ZnS (P63mc): calculated and measured properties

### Lattice constant a
| source | value | notes |
|---|---|---|
| measured | 3.82 Å | 16-layer polytype, diffraction |
| DFT-PBEsol | 3.788 Å | calculated |
| DFT-r2SCAN | 3.81 Å | calculated |
| DFT-HSE06 | 3.832 Å | calculated |

### Volume
| source | value | notes |
|---|---|---|
| measured | 19.78 Å³/atom | 16-layer polytype, diffraction |
| r²SCAN+D3(BJ)-ATM | 19.35 Å³/atom | calculated |
| PET-OMAD-S (machine-learned potential) | 19.22 Å³/atom | calculated |
| DFT-r2SCAN | 19.55 Å³/atom | calculated |
| MACE-MPA-0 (machine-learned potential) | 20.21 Å³/atom | calculated |
| Stillinger-Weber (force field) | 19.75 Å³/atom | calculated |
| r²SCAN+D3(BJ) | 19.27 Å³/atom | calculated |
| PET-MAD-S 1.6+D3(BJ) (machine-learned potential) | 19.27 Å³/atom | calculated |
| DFT-PBEsol | 19.21 Å³/atom | calculated |
| PET-OMat-S (machine-learned potential) | 20.2 Å³/atom | calculated |
| SevenNet-0 (machine-learned potential) | 20.25 Å³/atom | calculated |
| PET-MAD-S 1.6 (machine-learned potential) | 19.58 Å³/atom | calculated |
| DFT-HSE06 | 19.92 Å³/atom | calculated |

### Lattice constant c
| source | value | notes |
|---|---|---|
| measured | 50.08 Å | 16-layer polytype, diffraction |
| DFT-PBEsol | 49.52 Å | calculated |
| DFT-HSE06 | 50.12 Å | calculated |
| DFT-r2SCAN | 49.77 Å | calculated |